Simulation summary

DFT-HSE06 run on AlNaSe2 [No. 15], biaxially strained by +1.6% in the (001) plane finished: calculated VBM–CBM gap = 3.59 eV
HISS run on magnesium molybdate [No. 14] finished: calculated VBM–CBM gap = 7.02 eV [lab value: MgMoO4 (C2/m): optical gap = 4.97 eV (the energy at which the edge's Urbach tails converge, from 100 to 500 K, by optical absorption, on a single crystal)]
DFT-PBEsol run on Au3Se2TaTe2 [No. 35] finished: calculated VBM–CBM gap = 0.65 eV
DFT (LDA) run on YGa4ScN6 [P3m1] finished: calculated VBM–CBM gap = 1.88 eV
HSEsol run on infinite-layer CuO2Sr, uniaxially strained by +0.75% along [100] finished: calculated VBM–CBM gap = 0.00 eV [lab value: CuO2Sr (Cmcm): optical gap = 1.42 eV (roughly, for light polarised along the Cu–O chains, at 300 K, by optical absorption and photoreflectance, on a single crystal)]
DFT-HSE06 run on Br4HfI2Rb2 [No. 12], in the Rb2TiBr4I2 lattice finished: calculated VBM–CBM gap = 3.87 eV
HSE06+D3 run on Ga2SeTe [No. 160], biaxially strained by -1.5% in the (0001) plane finished: calculated VBM–CBM gap = 1.71 eV [lab value: GaTe0.5Se0.5 (alloy, monoclinic, C2/m): band gap = 1.8 eV (nanostructure, photoluminescence)]
MGGAC run on NiPtTiZn [No. 119] finished: calculated VBM–CBM gap = 0.00 eV
DFT-HSE06 run on Ti2VMoN4 [P-6m2] finished: calculated VBM–CBM gap = 0.00 eV
TPSS run on AsGa2In2N3 [No. 8] finished: calculated VBM–CBM gap = 0.00 eV
DFT-HSE06 run on PdSe2 [P21/c], at 3 GPa finished: calculated VBM–CBM gap = 0.00 eV [lab value: PdSe2 (distorted pyrite-type orthorhombic, Pbca) at ambient pressure: band gap = 0.4 eV]
DFT-HSE06 run on PtS3Se3Sn2 [No. 8], external pressure of 2 GPa finished: calculated VBM–CBM gap = 1.27 eV
mBEEF run on InPt2Zn [No. 63] finished: calculated VBM–CBM gap = 0.00 eV
DFT-HSE06 run on MgVN2 [R-3m] finished: calculated VBM–CBM gap = 0.00 eV
DFT-HSE06 run on AsBe2N3 [No. 36], external pressure of 10 GPa finished: calculated VBM–CBM gap = 5.25 eV
DFT-HSE06 run on Al2GaP3 [No. 156] finished: calculated VBM–CBM gap = 2.25 eV
DFT-HSE06 run on Ca3WO6 [P21/c] finished: calculated VBM–CBM gap = 4.70 eV [lab value: band gap = 3.6 eV (powder, diffuse reflectance)]
DFT-r2SCAN run on GaInS2Se [No. 8] finished: calculated VBM–CBM gap = 0.80 eV
DFT (LDA) run on Hg5Se3Te2 [No. 160], in the Cd5Se3Te2 lattice finished: calculated VBM–CBM gap = 0.00 eV
r2SCAN-L run on epsilon-Ti2N [P42/mnm], +1.5% uniaxial strain along [110] finished: calculated VBM–CBM gap = 0.00 eV
HISS+SOC run on PoO2 [Fm-3m] finished: calculated VBM–CBM gap = 2.14 eV
MS1 run on Al2CNSc6 [No. 225] finished: calculated VBM–CBM gap = 0.00 eV
DFT-HSE06 run on H2K2S [No. 15] finished: calculated VBM–CBM gap = 4.82 eV
B3LYP run on chalcopyrite copper indium disulfide [No. 122] finished: calculated VBM–CBM gap = 1.43 eV [lab value: band gap = 1.5 eV (chalcopyrite, 298 K)]
DD-r2SCANH run on Al2GaN3 [No. 156], biaxially strained by +2% in the (0001) plane finished: calculated VBM–CBM gap = 4.80 eV [lab value: Al2GaN3 (alloy, P63mc): band gap = 4.87 eV (film, optical transmittance and reflectance)]
DFT-HSE06 run on CoCu2 [No. 189], in the CoAl2 lattice finished: calculated VBM–CBM gap = 0.00 eV
HSE12s run on Ti3Cu4Sn2 [P-62m] finished: calculated VBM–CBM gap = 0.00 eV
DSH run on SbSeBr [Cmc21] finished: calculated VBM–CBM gap = 1.47 eV [lab value: SbSeBr (Pnma): band gap = 1.92 eV (single crystal, photoconductivity spectrum)]
HSE12 run on potassium wolframate [No. 121] finished: calculated VBM–CBM gap = 6.41 eV
LAK run on Cd2Hg2Se3Te [No. 6], biaxially strained by +0.75% in the (100) plane finished: calculated VBM–CBM gap = 0.00 eV
DFT-PBEsol run on O5VW [No. 38], in the RuWO5 lattice finished: calculated VBM–CBM gap = 0.00 eV
DFT-HSE06 run on Al4InP3Sb2 [No. 8] finished: calculated VBM–CBM gap = 1.45 eV